Calculated properties

- K2S2O5 [P21/m], -0.75% biaxial strain in the (001) plane: SCAN0 theoretical band gap 5.9 eV
- orthorhombic BaSr3SbBr5 [#44], (010) plane strained biaxially by -0.8%: HSE06 hybrid DFT theoretical band gap 2.1 eV
- hexagonal La2Pd2GeAs [#187], under an applied pressure of 4 GPa: HSE06 hybrid DFT theoretical band gap 0.0 eV
- palmierite-type Ba3Nb2O8, (10-10) plane strained biaxially by -2%: r2SCAN+rVV10 theoretical band gap 5.2 eV
- hexagonal ZrTaAlC [#186], same cell size and shape as TiTaAlC: DFT (PBEsol) theoretical band gap 0.0 eV
- monoclinic WSnPtS6 [#8]: r2SCAN+rVV10 theoretical band gap 0.0 eV
- monoclinic Ag2CdSiSSe3 [#8]: DFT-LDA theoretical band gap 0.2 eV
- orthorhombic Li4AgNI2 [#71]: r2SCAN meta-GGA theoretical band gap 1.7 eV
- tetragonal ordered BeS0.5Se0.5 [#122]: RS-DDH theoretical band gap 3.9 eV
- tetragonal NaMg2AlSe4 [#121]: r2SCAN meta-GGA theoretical band gap 3.2 eV
- CdHgSTe [R3m], -3.6% biaxial strain in the (10-10) plane: HSE06 hybrid DFT theoretical band gap 0.0 eV
- orthorhombic NbWAl [#42]: r2SCAN meta-GGA theoretical band gap 0.0 eV
- tetragonal SrAl2S4 [#97], (110) plane strained biaxially by -1.6%: DSH theoretical band gap 5.8 eV
- orthorhombic Ti2SnGeO8 [#65], same cell size and shape as Hf2SnGeO8: HSE06 hybrid DFT theoretical band gap 2.8 eV
- tetragonal ordered CdSe0.25Te0.75 [#123]: HSE06 hybrid DFT theoretical band gap 0.0 eV
- rhombohedral ordered CdS0.8Se0.2 [#160], under an applied pressure of 2 GPa: HSE06 hybrid DFT theoretical band gap 1.8 eV
- Rb4SSe [P4/mmm]: DD-RSH-CAM theoretical band gap 3.9 eV
- orthorhombic CsAg2I3 [#71]: M06-SX theoretical band gap 2.9 eV
- monoclinic Sc2VC2 [#15]: HSE06 hybrid DFT theoretical band gap 0.0 eV
- tetragonal Ni8Sn [#139], (001) plane strained biaxially by +1.5%: HSE03 (remark: doubtful: it relaxed to a cell whose proportions differ from the given one's by over 8%) theoretical band gap 0.0 eV
- tetragonal AgBS2 [#122], (001) plane strained biaxially by -1%: DFT (PBEsol) theoretical band gap 1.8 eV
- tetragonal ordered Ga0.5Al0.5N [#129], under an applied pressure of 5 GPa: WC theoretical band gap 2.1 eV
- delafossite AgAlO2 [R-3m], +0.5% biaxial strain in the (0001) plane: HSE06 hybrid DFT theoretical band gap 2.8 eV [observed: unstrained AgAlO2 (3-layer polytype, R-3m): band gap = 3.2 eV (powder, diffuse reflectance)]
- triclinic K4NiP2S8 [#2]: WC theoretical band gap 1.2 eV